DFT-HSE06 gives Be2Zn3CdSe2Te4 [C2] (+2% uniaxial strain along [100]) (remark: without LO-TO splitting) an ω_max(Γ) of 461 cm^-1.
DFT-r2SCAN predicts that Sr2ThLi2Te5 [C2/m] (remark: without LO-TO splitting) has an ω_max(Γ) of 343 cm^-1.
rVV10 predicts that H3SBr [R3m] (-1.5% uniaxial strain along [1-100]) (remark: without LO-TO splitting) has an ω_max(Γ) of 2125 cm^-1.
DFT-r2SCAN predicts that dolomite-type MgSrC2O6 (+1% biaxial strain in the (0001) plane) (remark: without LO-TO splitting) has an ω_max(Γ) of 1446 cm^-1.
DFT-PBEsol gives Al3CuCa2 [R-3m] (remark: without LO-TO splitting) an ω_max(Γ) of 349 cm^-1.
DFT-r2SCAN predicts that SrHfAu2 [P4/mmm] (on the lattice of SrHfPd2) (remark: without LO-TO splitting) has an ω_max(Γ) of 153 cm^-1.
DFT-HSE06 predicts that Al3Ru2 [I4/mmm] (-4.5% biaxial strain in the (110) plane, other dimensions held) (remark: without LO-TO splitting) has an ω_max(Γ) of 484 cm^-1.
DFT-HSE06 gives RbAu3Si [R3m] (+1% biaxial strain in the (11-20) plane) (remark: without LO-TO splitting) an ω_max(Γ) of 299 cm^-1.
DFT-PBEsol predicts that AlNiPtHf [F-43m] (remark: without LO-TO splitting) has an ω_max(Γ) of 256 cm^-1.
DFT-PBEsol gives Al3CuLa2 [P3m1] (remark: without LO-TO splitting) an ω_max(Γ) of 350 cm^-1.
rVV10 predicts that BiSbAlS4Cl [Cm] (remark: without LO-TO splitting) has an ω_max(Γ) of 331 cm^-1.
r2SCAN+rVV10 predicts that Pt4S3Se3Te2 [P3m1] (remark: without LO-TO splitting) has an ω_max(Γ) of 313 cm^-1.
DFT-r2SCAN predicts that Cs2SeI4 [I4/mmm] (on the lattice of Cs2TeI4) (remark: without LO-TO splitting) has an ω_max(Γ) of 136 cm^-1.
DFT-r2SCAN gives Sn2AuPd2 [P-3m1] (remark: without LO-TO splitting) an ω_max(Γ) of 171 cm^-1.
DFT-HSE06 predicts that AlV2 [Cmcm] (at 3 GPa) (remark: without LO-TO splitting) has an ω_max(Γ) of 400 cm^-1.
DFT-HSE06 gives SnMn2S4 [Cmmm] (+0.75% shear strain between [010] and [100]) (remark: without LO-TO splitting) an ω_max(Γ) of 311 cm^-1.
DFT-HSE06 predicts that Mg2CdSeTe2 [C222] (on the lattice of CdMg2STe2) (remark: without LO-TO splitting) has an ω_max(Γ) of 314 cm^-1.
PBEsol+D3(BJ) predicts that CaAl2S4 (calcium thioaluminate) [P-42m] (remark: without LO-TO splitting) has an ω_max(Γ) of 504 cm^-1.
PET-MAD-S 1.6 (machine-learned potential) gives ZnTe (zinc telluride) [P6422] (+1.5% uniaxial strain along [0001]) (remark: without LO-TO splitting) an ω_max(Γ) of 188 cm^-1. Experiment gives unstrained ZnTe (zinc blende, F-43m) a highest zone-centre phonon of 177 cm⁻¹ (single crystal, 300 K, off-resonance Raman).
PET-OMat-S (machine-learned potential) gives Al4Pd5Mg [P4/mmm] (remark: without LO-TO splitting) an ω_max(Γ) of 303 cm^-1.
DFT-PBEsol gives CuNb [P4/mmm] (remark: without LO-TO splitting) an ω_max(Γ) of 239 cm^-1.
DFT-HSE06 gives CuYTe2 [R3m] (remark: without LO-TO splitting) an ω_max(Γ) of 226 cm^-1.
DFT-r2SCAN gives AgScTe2 [P-3m1] (remark: without LO-TO splitting) an ω_max(Γ) of 229 cm^-1.
DFT-PBEsol predicts that Au2CdSnS3Te [Cm] (remark: without LO-TO splitting) has an ω_max(Γ) of 328 cm^-1.